Q: What does PBE give for TbRhSi₃ (I4mm) (+1.5% biaxial strain in the (001) plane)?
A: The average volume per atom is 17.4 Å³/atom.

Task: estimate the vdW-DF result for Mg₃GeO₄ (Cm) (remark: doubtful: it includes the strain energy of another functional's geometry).
Answer: formation energy from the elements -2.36 eV/atom

Q: What does PBE give for rock-salt KBr (Fm-3m)?
A: The direction-averaged optical dielectric constant is 2.496, the directionally averaged long-wavelength refractive index is 1.580 and the optical birefringence (extraordinary minus ordinary) is 0.000.
In the lab, it shows an electronic permittivity of 2.3 and a refractive index of 1.56 (at 632 nm).

Q: What does PBE give for CuGaAsCl (I212121)?
A: The a is 5.816 angstrom, the lattice constant b is 5.997 angstrom, the unit-cell parameter c is 10.73 angstrom, the volumetric mass density is 4.325 g cm⁻³ and the average nearest-neighbor distance is 2.425 angstrom.

Task: estimate the WC result for cubic BaTiO3 (Pm-3m).
Answer: theoretical minimum direct band gap 1.853 eV
Measurements on it find a band gap of 3.41 eV (thermal gap from high-temperature equilibrium conductivity (above 600 C), conductivity minimum vs PO2).

Q: What does rVV10 give for rock-salt PbSe?
A: The average volume per atom is 29.9 Å³/atom.
As measured, it has a volume of 28.45 Å³/atom (120 K, diffraction).

Task: estimate the PBE result for Y2GeSiO7 (Pm) (-2% biaxial strain in the (001) plane).
Answer: average volume per atom 13.3 Å³/atom

Q: What does GW (G0W0@PBE) give for GaAlN2 (P3m1)?
A: The theoretical bandgap energy is 4.31 eV.